PdIr2Si2 (P-3m1) was studied in DFT (PBEsol), where its mass density equals 12.71 g/cm³, its avg. NN distance r$_{NN}$ equals 2.426 Å, its cell length a equals 4.031 Å, its c-axis length equals 5.078 Å and its average of the 6 shortest interatomic distances from the Pd site equals 2.554 Å.

C16H22S8 (P-1) was studied in r2SCAN+D3(BJ) (remark: without LO-TO splitting), where its top zone-centre optical mode equals 3143 cm-1.

R-phase NiTi (No. 147) ((0001)-plane biaxial strain: +1%) was studied in hybrid DFT (HSE06), where its calculated E$_{gap}$ equals 0.00 eV. In experiments on unstrained NiTi (phase not stated), the band gap is 0 eV (metallic, no gap).

Within rev-vdW-DF2, SiAsS$_{3}$ (No. 12) is found to have an E$_{f}$ of -0.47 eV atom⁻¹.

IrGe (No. 216) was studied in DFT (PBEsol), where its E$_{f}$ equals 0.28 eV atom⁻¹. Experimentally, IrGe (Pnma) has a formation enthalpy of -66.21 kJ/mol (direct synthesis calorimetry).

MgIr$_{2}$Si$_{2}$ (No. 59) was studied in PET-MAD-S 1.6 (machine-learned potential) (remark: without LO-TO splitting), where its top zone-centre optical mode equals 375 cm-1.

Within DFT (PBEsol), Ga$_{3}$BP$_{4}$ (No. 115) (ordered, space group P-4m2) is found to have a volume of 17.7 Å^3/atom.

Within DFT (PBEsol), TiCu$_{3}$ (No. 221) (using the TiPd$_{3}$ cell parameters) is found to have a bulk modulus K of 78 GPa.

NbCu$_{3}$Al (No. 63) (+1.5% strain applied along the [001] axis) was studied in DFT (r2SCAN), where its volume equals 13.5 Å^3/atom.

FePt$_{3}$Ni$_{2}$ (No. 2) (ordered, space group C2/m) was studied in EAM (force field), where its volume equals 12.7 Å^3/atom.

Within PET-OMat-S (machine-learned potential), CdGaBiSe (No. 160) is found to have a single-crystal elastic constant C44 of 14.89 GPa, a Poisson's ratio (Voigt–Reuss–Hill average) of 0.299, a longitudinal sound velocity v$_{l}$ (polycrystalline) of 3.148 km/s, a polycrystalline shear wave velocity of 1.685 km/s and a θ$_{D}$ from the mean sound velocity of 176.5 K.

Within DFT (r2SCAN), Sc$_{3}$Ag$_{3}$MnSe$_{8}$ (No. 166) is found to have an E$_{f}$ of -1.11 eV atom⁻¹.

SrCa$_{4}$Bi$_{2}$O$_{2}$ (No. 25) was studied in DFT (PBEsol), where its θ$_{D}$ from the mean sound velocity equals 279.6 K.

Within r2SCAN+D3(BJ), Sn2Zr2S7Se (P3m1) is found to have a reciprocal of the direction-averaged inverse hole effective mass of 0.339 m_e and a median optical transition energy of 5.048 eV.

Within DFT (PBEsol), Pt2NiAgCo8 (P2/m) (on the lattice of Pt2NiAgCu8) is found to have a magnetic moment per atom of 1.28 μB/atom.

SnHg$_{4}$SeTe$_{4}$ (No. 139) was studied in hybrid DFT (HSE06), where its calculated E$_{gap}$ equals 0.00 eV.

Within rMS-RPBEl, MnP2Se2 (P-3m1) is found to have a N(E) within ~0.2 eV of E$_{F}$ of 0.506 states/eV per atom and a largest local spin magnetic moment μ$_{spin}$ of 2.462 μB.

Within DFT (r2SCAN), FePd$_{3}$ (No. 123) is found to have a volume of 14.4 Å^3/atom.

Within HSE12, ZrSn$_{2}$PtSe$_{8}$ (No. 10) (under 3 GPa) is found to have a calculated E$_{gap}$ of 0.79 eV.

Within DFT (r2SCAN), Sr$_{4}$AuHg$_{3}$ (No. 25) is found to have an E$_{f}$ of -0.61 eV atom⁻¹.

Zn2SnPbAs2Sb2 (C2) was studied in DFT (r2SCAN), where its cell length a equals 8.641 Å, its b-axis lattice constant equals 12.39 Å, its c-axis length equals 6.124 Å, its mass density equals 6.072 g/cm³ and its avg. NN distance r$_{NN}$ equals 2.578 Å.

Li$_{7}$Cu (No. 69) was studied in hybrid DFT (HSE06), where its volume equals 17.8 Å^3/atom.

MgCdPbHgSe$_{4}$ (No. 82) (under 3 GPa) was studied in DFT (PBEsol), where its calculated smallest valence-to-conduction band gap at the same k-point equals 1.687 eV.

Within DFT (r2SCAN), Fe4PtNi (Cmmm) (+1.6% biaxial strain in the (001) plane, other dimensions held) is found to have a N(E) within ~0.2 eV of E$_{F}$ of 0.769 states/eV per atom, a spin polarisation near the Fermi level of -62.47 % and a largest local spin magnetic moment μ$_{spin}$ of 2.960 μB.